Hf2Ti2C3N (space group R3m), neutral C vacancy (site 3 of 3), 32-atom cell, from the pure elements by LAK (remark: doubtful: it includes the strain energy of another functional's geometry) => formation energy 1.83 eV
CoAu3Cu2Sn6 (space group P-3m1), (10-10) surface, 7.2 Å film by PBEsol => calculated band gap 0.00 eV
Sc3AlGa4S12 (space group No. 146) by PBE => mean electron effective mass 0.27 m_e
YInB2N4 (space group Cm) by HSE06@PBE => calculated band gap 1.86 eV
ordered CdS0.8Se0.2 (space group No. 160), neutral S interstitial, 30-atom supercell, elemental reference states by r²SCAN+D4 => formation energy 1.37 eV
Y2C2IBr (space group Cm), sheet, 1 layer by LDA (remark: doubtful) => work function 4.61 eV
α-diplatinum silicide by PBE => lattice constant a 3.971 Å, lattice constant c 6.006 Å; vs experimental value: a = 3.933, c = 5.91 Å
SnSi5 (space group No. 11) by PET-MAD-S 1.6 (machine-learned potential) => bulk modulus 77 GPa
C1b NiMnSb, Cu substituting for Ni, 25% Cu doping by PW91 => density of states within about 0.4 eV of the Fermi level 0.268 states/eV per atom, net spin moment of the cell 17 μB, largest spin moment on one atom 4.019 μB
Ta3VO8 (space group Cmmm), neutral Ta vacancy (site 2 of 2), 24-atom cell by PBE => mean outward shift of the defect site's first shell of neighbours 0.220 Å, largest shift of a host atom 0.319 Å
CaF2-type platinum dialuminide, neutral Al vacancy, cell size N_atoms = 24 by r2SCAN => mean outward shift of the defect site's first shell of neighbours 0.063 Å, largest shift of a host atom 0.063 Å
TiSiCO6 (space group No. 3) by LAK (remark: doubtful: it includes the strain energy of another functional's geometry) => energy of mixing from TiSi2O6 and TiC2O6 in the C222 structure 0.609 meV/atom